DFT results

* Cu$_{2}$Pd$_{8}$Nb (space group C2/m, no. 12): r2SCAN absorption of a small sphere in water (400 to 700 nm) 12 μm²/μm³, absorption of a small sphere in water (700 to 1350 nm) 2.8 μm²/μm³
* Ga$_{3}$Pd$_{2}$RuMg$_{3}$ (space group P-62m, no. 189): r2SCAN shear modulus 42.3 GPa, Young's modulus 112 GPa, Poisson ratio 0.32, density 6.84 g/cm³, hydrostatic bulk modulus 103 GPa, universal anisotropy index 0.26
* PdAu2Sb6 (space group P-31m): r2SCAN+rVV10 states at the Fermi level per eV per atom of its element (Pd 4d) 0.24, states at the Fermi level per eV per atom of its element (Au 5d) 0.14, states at the Fermi level per eV per atom of its element (Sb 5s) 0.060, states at the Fermi level per eV per atom of its element (Sb 5p) 0.37
* CuPdYCa (space group Amm2, no. 38): r2SCAN states at the Fermi level per eV per atom of its element (Ca 3d) 0.46, states at the Fermi level per eV per atom of its element (Y 4d) 1.04, states at the Fermi level per eV per atom of its element (Pd 4d) 0.11, states at the Fermi level per eV per atom of its element (Cu 3d) 0.062
* Cu$_{2}$Ca$_{3}$Ge$_{4}$ (space group C2/m, no. 12): r2SCAN absorption of a small sphere in water (400 to 700 nm) 12 μm²/μm³, absorption of a small sphere in water (700 to 1350 nm) 7.0 μm²/μm³
* TcAgKBr$_{6}$ (space group P-31c, no. 163): r2SCAN+rVV10 electron mass (in the ab plane) 4.8 m_e, electron mass (along c) 22 m_e
* CoK$_{2}$F$_{5}$ (space group Pmmm, no. 47): r2SCAN+U field gradient Vzz (Co) 20.5 ×10²¹ V/m², field gradient's asymmetry (Co) 0.55, quadrupole coupling size (Co) 208 MHz, highest NQR line (Co) 43.2 MHz
* NaH$_{2}$AsO$_{4}$·H$_{2}$O (space group P2$_{1}$/m, no. 11): r2SCAN+rVV10 volume 10 Å³ per atom [experimental value: volume = 10.66 Å³/atom (diffraction)]
* RaTlIO$_{6}$ (space group P312, no. 149): HSE06 theoretical band gap 3.1 eV
* Sn$_{3}$La$_{5}$S (space group P6$_{3}$/mcm, no. 193): r2SCAN electrons per atom (filled shells, Sn 5p) 3.0, band centre from the Fermi level (filled shells, Sn 5p) -1.50 eV, electrons per atom (filled shells, S 3p) 4.5, band centre from the Fermi level (filled shells, S 3p) -4.33 eV
* Al$_{2}$Au$_{3}$Cu$_{2}$ (space group Immm, no. 71): r2SCAN unscreened plasma energy of free electrons 6.67 eV, least unscreened plasma energy over polarisations 6.16 eV, lowest plasmon 13.24 eV, plasmonic quality −ε1/ε2 at 633 nm 0.29, sunlight absorbed by an opaque piece 31 %, daylight through a 10 nm film 22 %
* FeRb$_{3}$O$_{3}$ (space group C2/m, no. 12): r2SCAN+U elastic constant (C44) 16.3 GPa, elastic constant (C55) 24.6 GPa, elastic constant (C66) 10.9 GPa, elastic constant (C15) -4.4 GPa, elastic constant (C25) -0.3 GPa, elastic constant (C35) 2.4 GPa